{"compound": "RbCaVI2Cl4", "space_group": "C2, no. 5", "system": "spins ferromagnetic", "method": "LDA", "largest local magnetic moment (spin contribution) [μ_B]": 1.789}
{"compound": "CaRu2S5O", "space_group": "Cm, no. 8", "system": "-2% uniaxial strain along [100]", "method": "PBEsol+DMFT", "calculated band-gap energy [eV]": 0.00}
{"compound": "NbPtPb", "space_group": "P-62m, no. 189", "method": "PBEsol", "volume [Å³ per atom]": 18.6}
{"compound": "Ag4CuAuBi2Te8", "space_group": "I-4m2", "method": "HSE06", "calculated band-gap energy [eV]": 0.00}
{"compound": "BaSiCl6", "space_group": "Fm-3m", "method": "LDA+SOC", "calculated band-gap energy [eV]": 2.80}
{"compound": "CoPd2CuSn4", "space_group": "P3m1, no. 156", "system": "on the lattice of CoAu2CuSn4", "method": "PBEsol", "D(E) averaged from about 0.2 eV below to about 0.2 eV above E_F [states/eV per atom]": 0.609}
{"compound": "In2AlAs2Sb", "space_group": "P-3m1, no. 164", "system": "-1% biaxial strain in the (0001) plane", "method": "r2SCAN", "D(E) averaged from about 0.2 eV below to about 0.2 eV above E_F [states/eV per atom]": 0.399, "ΔE vs. the undeformed cell [meV/atom]": 1.635, "average of the two in-plane principal stresses (tension taken as positive) [GPa]": -1.149}
{"compound": "Ta3Co7MoAl", "space_group": "P3m1, no. 156", "method": "r2SCAN", "remark": "doubtful", "D(E) averaged from about 0.4 eV below to about 0.4 eV above E_F [states/eV per atom]": 1.020, "degree of spin polarisation around E_F [%]": 1.80, "largest local magnetic moment (spin contribution) [μ_B]": 1.284}
{"compound": "K3TaSeTe3", "space_group": "Cm, no. 8", "system": "Cm order with 44% unlike pairs", "method": "HSE06", "calculated band-gap energy [eV]": 2.14}
{"compound": "NbSnTe4", "space_group": "C2/m", "method": "r²SCAN+D3(BJ)", "crystal density [g cm⁻³]": 6.664, "mean nearest-neighbour distance [angstrom]": 2.829, "unit-cell parameter a [angstrom]": 14.46, "unit-cell parameter b [angstrom]": 3.819, "c-axis length [angstrom]": 7.413, "β angle of the conventional unit cell [°]": 118.4}
{"compound": "ScMo5", "space_group": "C2/m", "method": "r2SCAN", "D(E) averaged from about 0.2 eV below to about 0.2 eV above E_F [states/eV per atom]": 0.654, "Voigt–Reuss–Hill shear modulus [GPa]": 93.28, "E_Hill [GPa]": 243.6, "Poisson's ratio ν_H in the Hill approximation": 0.306, "longitudinal sound speed in the polycrystalline material [km s⁻¹]": 6.105, "transverse wave speed c_T in a polycrystalline solid [km s⁻¹]": 3.230}
{"compound": "Ba2SiGeTe6", "space_group": "P-1, no. 2", "system": "P-1 order with 100% unlike pairs", "method": "PBEsol", "volume [Å³ per atom]": 35.6}
{"compound": "Hf3ZrSi2Te2", "space_group": "P3m1, no. 156", "method": "r2SCAN", "bulk elastic modulus [GPa]": 107}
{"compound": "Pd3InSn2", "space_group": "P-6m2", "method": "PBEsol", "volume [Å³ per atom]": 20.0}
{"compound": "LaCoAl4", "space_group": "Cmcm", "method": "SevenNet-l3i5 (machine-learned potential)", "Voigt–Reuss–Hill shear modulus [GPa]": 34.26, "E_Hill [GPa]": 90.95, "Poisson's ratio ν_H in the Hill approximation": 0.328, "longitudinal sound speed in the polycrystalline material [km s⁻¹]": 5.403, "transverse wave speed c_T in a polycrystalline solid [km s⁻¹]": 2.736, "θ_D from elastic constants [K]": 345.3}
{"compound": "K3AgH4", "space_group": "Imm2", "method": "PET-OMat-S (machine-learned potential)", "ΔH_f [eV per atom]": -0.11}
{"compound": "ditungsten carbide (W2C)", "space_group": "P-31m, no. 162", "system": "+1.6% uniaxial strain along [0001]", "method": "PET-OMat-S (machine-learned potential)", "ΔE vs. the undeformed cell [meV/atom]": 2.741, "uniaxial stress σ (positive in tension) [GPa]": 4.233}
{"compound": "Cd2Hg2Se3S", "space_group": "Pm", "method": "SevenNet-0 (machine-learned potential)", "volume [Å³ per atom]": 29.5}
{"compound": "Ca3Cu2O4Cl2", "space_group": "I4/mmm", "system": "+2% biaxial strain in the (100) plane", "method": "PET-OMat-S (machine-learned potential)", "volume [Å³ per atom]": 15.3}
{"compound": "C10H8BrSb3O2", "space_group": "P21/m, no. 11", "method": "r²SCAN+D3(BJ)", "hole effective mass (harmonic mean over directions) [m_0]": 0.649}
{"compound": "La4SbP2Se", "space_group": "P2/m, no. 10", "method": "r2SCAN", "ΔH_f [eV per atom]": -1.89}
{"compound": "ScZrP2", "space_group": "Imma, no. 74", "method": "MACE-MPA-0 (machine-learned potential)", "bulk elastic modulus [GPa]": 111}
{"compound": "In4SiS3", "space_group": "Fmmm, no. 69", "method": "HISS+SOC", "D(E) averaged from about 0.4 eV below to about 0.4 eV above E_F [states/eV per atom]": 0.207}
{"compound": "C4H12Cl2CoN20", "space_group": "P4nc, no. 104", "method": "r²SCAN+rVV10", "volume [Å³ per atom]": 9.6, "expt.": "volume = 10.23 Å³/atom (153 K, diffraction)"}